Simulation summary

## Cs2PdHgBr6 (space group I4/mmm)
SCAN+rVV10 results
calculated largest spacing between adjacent energy levels near the Fermi level: 1.544 eV
calculated ε(lowest unoccupied) − ε(highest occupied): 1.544 eV

## Al6 Ga1 N3 P4 (space group R3m)
HISS results
calculated largest spacing between adjacent energy levels near the Fermi level: 0.602 eV
calculated ε(lowest unoccupied) − ε(highest occupied): 0.602 eV

## Ge1 Hf2 O8 Si1 (space group Cmm2), Er incorporated on the Hf sublattice (Er_Hf) (site 1 of 2), substitution level 1/8
DFT (PBEsol) results
remark: doubtful
calculated largest spacing between adjacent energy levels near the Fermi level: 2.041 eV

## O4 Sn2 Ti1 (space group P4₂/mbc)
hybrid DFT (HSE06) results
calculated largest spacing between adjacent energy levels near the Fermi level: 1.933 eV
calculated ε(lowest unoccupied) − ε(highest occupied): 1.933 eV
experimental value: band gap = 1.5 eV (powder, surface photovoltage spectroscopy)

## Ag2 O4 Si1 Zn1 (space group I4̄), B incorporated on the Si sublattice (B_Si), substitution level 1/4
DFT (r2SCAN) results
calculated largest spacing between adjacent energy levels near the Fermi level: 0.811 eV
calculated ε(lowest unoccupied) − ε(highest occupied): 0.000 eV

## Al1 Ga6 In1 P8 (space group P1)
HLE17 results
calculated largest spacing between adjacent energy levels near the Fermi level: 1.405 eV
calculated ε(lowest unoccupied) − ε(highest occupied): 1.405 eV

## Zn2GeO4 (space group R-3), neutral O vacancy (site 2 of 4), 42-atom cell
DFT (r2SCAN) results
calculated largest spacing between adjacent energy levels near the Fermi level: 2.618 eV
calculated ε(lowest unoccupied) − ε(highest occupied): 2.618 eV
experimental value: undoped Zn2GeO4 (R-3): band gap = 4.9 eV (300 K)

## cubic Laves phase PuAl₂
B3PW91 results
remark: doubtful
calculated largest spacing between adjacent energy levels near the Fermi level: 0.608 eV
calculated ε(lowest unoccupied) − ε(highest occupied): 0.608 eV
experimental value: band gap = 0 eV (MgCu2 type, metallic, no gap)

## Fe1 O6 Ra1 Te1 (space group P312)
HISS results
calculated largest spacing between adjacent energy levels near the Fermi level: 3.999 eV
calculated ε(lowest unoccupied) − ε(highest occupied): 3.999 eV
maximum atom-resolved spin moment: 1.932 μ_B

## Bi4 Mg1 O8 (space group P1)
hybrid DFT (HSE06) results
remark: doubtful
calculated largest spacing between adjacent energy levels near the Fermi level: 1.863 eV

## Cd1 Cr2 O6 Sn1 (space group R3), In incorporated on the Cd sublattice (In_Cd), substitution level 1/4
hybrid DFT (HSE06) results
remark: doubtful: the moment doesn't fit the electron count, so bands are partly filled on this k-mesh
calculated largest spacing between adjacent energy levels near the Fermi level: 3.163 eV
calculated ε(lowest unoccupied) − ε(highest occupied): 0.000 eV
net spin magnetization integrated over the cell: 24.75 μ_B
maximum atom-resolved spin moment: 3.015 μ_B

## PbMn2I6 (space group C2/m), neutral I vacancy (next to 1 Mn and 2 Pb), 36-atom cell
HSE06+D3(BJ) results
calculated largest spacing between adjacent energy levels near the Fermi level: 1.328 eV
calculated ε(lowest unoccupied) − ε(highest occupied): 1.060 eV
net spin magnetization integrated over the cell: 39 μ_B
maximum atom-resolved spin moment: 4.551 μ_B